Calculated properties

[MS0] Ti3WRu2 [P4/mmm, no. 123] (remark: doubtful: it includes the strain energy of another functional's geometry): E_form = -0.58 eV atom⁻¹
[HSE] Ni5Cu3In4 [P3m1, no. 156], Au(Cu) center (next to 5 In and 9 Ni), 1 in 9: mean density of states in a window of roughly ±0.4 eV centred on E_F = 0.369 states/eV per atom
[GGA-PBEsol] Mg4La2IrCu [Amm2, no. 38], O(i) (q = 0) center, 24-atom cell: mean density of states in a window of roughly ±0.4 eV centred on E_F = 0.559 states/eV per atom
[GGA-PBEsol] C40 TiSi2, (11-20) slab, 8.6 Å film: mean density of states in a window of roughly ±0.2 eV centred on E_F = 0.552 states/eV per atom
[N12] Cs2LiAgBr4 [P4mm, no. 99]: energy at which optical absorption first reaches 10 per micrometre = 4.095 eV, spectral reflectance at 589 nm = 9.559 %, optical constant n at 589 nm = 1.895, 589 nm extinction coefficient = 0.000, optical constant n at 193 nm = 2.396, 193 nm extinction coefficient = 0.984
[PET-OMat-S (machine-learned potential)] WCo3Al2 [P4/mmm] (remark: without LO-TO splitting): highest-frequency Γ mode without LO–TO splitting = 377 cm^-1
[r²SCANh] Cr3Mn3O8 [C2/m, no. 12], Vac(Mn) (q = 0) center (4-fold site), 28-atom cell (remark: not the ground state): computed widest DOS gap near the Fermi level E_F = 1.335 eV, computed electronic gap between occupied and empty levels = 1.335 eV, total spin moment m_s of the cell = 39 Bohr magnetons, maximum local spin moment = 4.244 Bohr magnetons
[LDA] FeSi-type RuSi, Ir(Ru) center, 25% Ir (remark: doubtful): total spin moment m_s of the cell = 0.000 Bohr magnetons, maximum local spin moment = 0.000 Bohr magnetons
[r²SCAN] η-AuSn4 [Ccce]: V/N = 25.5 A^3/atom; vs experimental value: AuSn4 (Aea2): volume 24.84 Å³/atom (diffraction)
[r²SCAN] MoSi2-type Ti2Pd [I4/mmm, no. 139], W(Ti) center, 1 in 18: lattice parameter a = 3.090 Å, lattice parameter c = 10.01 Å, mean dopant–neighbour distance over the 14 closest atoms = 2.932 Å, change in average atomic volume = -0.039 %
[LAK] TaNb2SiC4 [P3m1], neutral Ta vacancy, 32-atom cell: mean density of states in a window of roughly ±0.4 eV centred on E_F = 0.364 states/eV per atom
[LDA] TiTcPtAl [F-43m, no. 216], Ti(Pt) (q = 0) center, 32-atom cell: computed electronic gap between occupied and empty levels = 0.000 eV
[optB88-vdW] Ta3V3Rh2 [R32, no. 155], (10-10) slab, 6.0 Å film: computed electronic band gap = 0.00 eV
[HSE] Na3MgHP2O8 [P-1, no. 2], Vac(Na) (q = 0) center (3-fold site), 45-atom cell: computed widest DOS gap near the Fermi level E_F = 6.487 eV, computed electronic gap between occupied and empty levels = 0.156 eV, total spin moment m_s of the cell = 1 Bohr magnetons, maximum local spin moment = 0.162 Bohr magnetons
[HSE] Pd3CuGa2 [Ibam, no. 72]: computed electronic band gap = 0.00 eV
[GGA-PBEsol] RuZnSn4 [I4/mcm, no. 140], Mn(Ru) center, 1 in 4: substitution energy E_sub = 0.83 eV
[r²SCAN] HgIn2PbCl4 [C2/m, no. 12], Sn(In) center, 1 in 6: computed widest DOS gap near the Fermi level E_F = 0.792 eV, computed electronic gap between occupied and empty levels = 0.000 eV
[PBEsol+DMFT] MgRh2Zn2 [P4/mbm, no. 127]: computed electronic band gap = 0.00 eV
[GGA-PBEsol] PdAg4Zn5 [P4/mmm]: V/N = 14.9 A^3/atom
[BEEF-vdW] ordered Mg0.2Zn0.8O [R3m, no. 160], Cl(O) center (site 2 of 5), 1 in 20: computed widest DOS gap near the Fermi level E_F = 1.018 eV, computed electronic gap between occupied and empty levels = 0.000 eV; vs experimental value: Mg0.2Zn0.8O (alloy, wurtzite, P63mc): optical gap 3.75 eV (film, 300 K, nominal composition, Mg fraction 0.1725 by EDX, Tauc plot of absorption)
[HSE] La6AgGa [C2/m, no. 12], Pt(Ag) center, 1 in 4: mean density of states in a window of roughly ±0.4 eV centred on E_F = 0.990 states/eV per atom
[GGA-PBEsol] La2Co2Si [R-3m, no. 166], Vac(Si) (q = 0) center, 35-atom cell, from the pure elements: formation enthalpy = 3.77 eV
[r²SCAN] TiTaC2 [P4/mmm], neutral C vacancy (next to 2 Ta and 4 Ti), 32-atom cell (remark: doubtful): mean density of states in a window of roughly ±0.4 eV centred on E_F = 0.286 states/eV per atom
[MACE-MPA-0 (machine-learned potential)] LiZnBO3 [P-1, no. 2], Vac(O) (q = 0) center (site 5 of 6), 48-atom cell, from the pure elements: formation enthalpy = 5.49 eV